{"formula": "CuTlSe₂", "sg": "No. 115", "xc": "DFT-r2SCAN", "formation energy per atom [eV atom⁻¹]": -0.3, "experimental value": "CuTlSe2 (I-42d): formation enthalpy = -97.22 kJ/mol (298 K, EMF with liquid electrolyte)"}
{"formula": "CsLiHgTe₂", "sg": "No. 119", "xc": "DFT (LDA)", "electron effective mass m* [m0]": 0.10}
{"formula": "Na₂Nb₂Se₃S", "sg": "No. 156", "xc": "DD-r2SCANH", "calculated lowest direct bandgap [eV]": 1.664}
{"formula": "LaTiSbO₆", "sg": "No. 149", "xc": "HSE06+BSE", "remark": "doubtful", "binding energy of the first direct exciton [eV]": 0.979, "optical gap (lowest bright exciton) [eV]": 3.870, "refractive index at 589 nm including excitonic effects": 2.106}
{"formula": "Sr₃Au₂Zn₂As₄", "sg": "No. 164", "xc": "PET-MAD-S 1.6 (machine-learned potential)", "elastic stiffness constant C44 [GPa]": 26.41, "Poisson's ratio (Hill)": 0.263, "polycrystalline P-wave velocity [km s⁻¹]": 3.829, "transverse sound velocity v_t of the polycrystalline aggregate [km s⁻¹]": 2.170, "elastic Debye temperature θ_D [K]": 249.2}
{"formula": "Nb₃AsS₆", "sg": "No. 11", "xc": "r2SCAN+D3(BJ)", "average DOS within approximately ±0.4 eV of the Fermi level [states/eV per atom]": 0.448}
{"formula": "PbMgSe2", "sg": "Pmc21", "case": "on the lattice of PbCdSe2", "xc": "SCAN0", "calculated E_gap [eV]": 3.3}
{"formula": "K₄Ge₄As₂SbP", "sg": "No. 8", "xc": "PET-OMat-S (machine-learned potential)", "wavenumber of the lowest-lying optical phonon at the Brillouin zone centre (negative if imaginary) [cm-1]": 38.91}
{"formula": "Ge2Sn2STe3", "sg": "P4mm", "xc": "DFT-r2SCAN", "remark": "doubtful: the gap is so narrow that the bands may be inverted", "electron effective mass m* [m0]": 0.21}
{"formula": "RhCo₃", "sg": "No. 187", "xc": "WC", "average DOS within approximately ±0.2 eV of the Fermi level [states/eV per atom]": 1.119, "average v_F [10⁵ m/s]": 2.911, "spin polarization ratio near the Fermi energy [%]": -23.50, "maximum local spin moment [μB]": 1.773}
{"formula": "Ba₂MgWO₆ (barium magnesium tungstate)", "sg": "No. 123", "case": "33% unlike-species pairs, P4/mmm ordering", "xc": "PBEsol0", "remark": "doubtful: it includes the strain energy of another functional's geometry", "energy relative to the Fm-3m ordering [meV/atom]": 211.1}
{"formula": "NbMo₃Se₇Te", "sg": "No. 156", "xc": "rev-vdW-DF2", "mean atomic volume [Å³ per atom]": 21}